compound, symmetry, system, theory, remark, result, lab value
VReS4, -, "sheet, -2% biaxial strain in its plane", DFT-HSE06, -, theoretical bandgap energy 2.0 eV, -
As2Se3, C2/m, +2% uniaxial strain along [001], CHGNet 0.3.0+D3(BJ) (machine-learned potential), doubtful: it relaxed to a cell whose proportions differ from the given one's by over 8%, volume per atom 23 Å^3/atom, unstrained As2Se3 (C2/m): volume = 23.13 Å³/atom (diffraction)